{"compound": "GaNiS₈W₄", "space_group": "F4̄3m", "method": "PET-OMat-S (machine-learned potential)", "atomic volume [Å³/atom]": 17}
{"compound": "MoP", "space_group": "P6₃/mmc", "system": "-2% (0001) biaxial strain", "expt.": "unstrained MoP (P-6m2): volume 14.35 Å³/atom (diffraction)", "method": "LDA", "atomic volume [Å³/atom]": 14}